DFT results

- Sb<sub>4</sub>Si<sub>3</sub>O<sub>12</sub> in I-43d: r2SCAN meta-GGA mean atomic volume 14.5 Å³ per atom
- CaHf<sub>2</sub>SiO<sub>7</sub> in Cmcm: r2SCAN meta-GGA B<sub>0</sub> 225 GPa
- CsCl-type RhAl: r2SCAN meta-GGA 300 K resistivity of 8-nm-wide square nanowires calculated with the r²SCAN functional 35.8 micro-ohm cm
- WRe<sub>4</sub>C<sub>3</sub> in P6<sub>3</sub>/mmc: r2SCAN meta-GGA density ρ 17.79 g/cm³, energy relative to competing phases 72 meV/atom, atomisation energy per atom 7.66 eV per atom, Fermi-level density of states 0.27 per eV per atom
- Bi<sub>6</sub>MoO<sub>9</sub>Cl<sub>6</sub>(001) surface in C2/m: r2SCAN+rVV10 semilocal IP 8.47 eV, electron affinity χ from a semilocal functional 5.99 eV
- Ni<sub>6</sub>PtSb in Fm-3m: r2SCAN meta-GGA density ρ 11.29 g/cm³, atomisation energy per atom 4.57 eV per atom, Fermi-level density of states 0.76 per eV per atom
- AlTaO4 in C2/m: r2SCAN meta-GGA density ρ 6.41 g/cm³, energy relative to competing phases 7 meV/atom, atomisation energy per atom 7.02 eV per atom; vs lab value: AlTaO4 (alumotantite, Pbcn): density 7.47 g/cm³
- LiZnGeVN<sub>4</sub> in I-4: r2SCAN+rVV10 mean atomic volume 11.0 Å³ per atom
- Sr<sub>3</sub>IrO<sub>6</sub>(010) surface in P2<sub>1</sub>/c: r2SCAN meta-GGA E<sub>surf</sub> 1.17 J m-2
- L12 TiPt3 in Pm-3m, (221) surface: r2SCAN meta-GGA E<sub>vac</sub> − E<sub>F</sub> 4.80 eV; vs lab value: TiPt3 (Pm-3m): work function 5.02 eV (single crystal, (111) face, ultraviolet photoelectron spectroscopy)
- orthorhombic CaMoO<sub>3</sub>: r2SCAN+U mean atomic volume 12.0 Å³ per atom; vs lab value: volume 11.84 Å³/atom (diffraction)
- Zn<sub>6</sub>Ga<sub>11</sub>Al<sub>3</sub>Ge<sub>6</sub>N<sub>26</sub> in P3, carbon replacing nitrogen: the study of a defect (r2SCAN, against HSE06's band edges) defect formation energy for a midgap Fermi level, minimized over the allowed atomic chemical potentials 2.26 eV